Q: What does DFT (PBEsol) give for rock-salt BaS in Fm-3m (+2.4% biaxial strain in the (111) plane, other dimensions held) (remark: without LO-TO splitting)?
A: The top optical phonon is 130 cm⁻¹.
In the lab, unstrained BaS (Fm-3m) shows a highest zone-centre phonon of 150 cm⁻¹ (infrared reflection TO mode).

Task: estimate the hybrid DFT (HSE06) result for the cobalt vanadium silicide Co2VSi2 in I4/mmm (cell parameters taken from Co2ZrSi2).
Answer: theoretical band gap 0.00 eV

Task: estimate the DFT (PBEsol) result for Sr2LaFe3O9 in P-3m1.
Answer: volume 11.0 Å³ per atom

Task: estimate the TM result for Hg3SSe2 in P3m1 (remark: doubtful: it includes the strain energy of another functional's geometry).
Answer: energy of formation -0.11 eV per atom

Q: What does r²SCAN-L give for Ga5N3P2 in R3m (+3% biaxial strain in the (0001) plane)?
A: The density of states within about 0.2 eV of the Fermi level is 0.043 states/eV per atom.

Q: What does DFT (PBEsol) give for the Y-Mn-Co-Ga compound Y2Mn3CoGa4 in P-4m2 (remark: not the ground state)?
A: The volume is 16.3 Å³ per atom.

Task: estimate the rVV10 result for SnH3BrClF in Pnma.
Answer: energy of formation -0.39 eV per atom

Q: What does DFT (r2SCAN) give for the cesium technetium fluoride Cs2TcF6 in P-3m1?
A: The lattice constant a is 6.241 Å, the lattice constant c is 4.953 Å, the density is 4.749 g/cm³, the mean distance to the nearest neighbour is 2.207 Å, the shortest distance from Tc to its first shell of neighbours is 1.946 Å and the longest distance from Tc to its first shell of neighbours is 1.946 Å.
In the lab, it shows a = 6.24, c = 4.98 Å (200 K, diffraction).

Task: estimate the MS1 result for the titanium vanadium chromium nitride Ti2VCr2N5 in R3m (remark: doubtful: it includes the strain energy of another functional's geometry).
Answer: energy of formation -1.16 eV per atom

Task: estimate the revTPSS result for Li2SiWO6 in R-3 (R-3 configuration, 0% heteroatomic pairs) (remark: doubtful: it includes the strain energy of another functional's geometry).
Answer: energy of formation -2.10 eV per atom

Q: What does hybrid DFT (HSE06) give for indium antimonide in Pmna (uniaxial [001] strain of -1.5%)?
A: The volume is 27.9 Å³ per atom.
In experiments on unstrained InSb (F-43m), the volume is 33.98 Å³/atom (diffraction).

Q: What does DFT (r2SCAN) give for BaSr3O4 in Cmmm (remark: doubtful)?
A: The mean electron mass is 0.53 electron masses.

Q: What does DFT (r2SCAN) give for NbAg3 in Fm-3m?
A: The density is 10.01 g/cm³, the mean distance to the nearest neighbour is 2.821 Å, the lattice constant a is 6.515 Å and the mean distance from the Ag site to its 12 nearest neighbours is 2.966 Å.

Task: estimate the DFT (r2SCAN) result for Cu2SnSiH12 in P-1.
Answer: volume 9.4 Å³ per atom

Task: estimate the PET-MAD-S 1.6+D3(BJ) (machine-learned potential) result for C7Cl5N in Pc (remark: without LO-TO splitting).
Answer: top optical phonon 2173 cm⁻¹

Q: What does DFT (r2SCAN) give for the scandium indium oxide Sc2InO in R-3m (under 4.5 GPa)?
A: The volume is 16.2 Å³ per atom.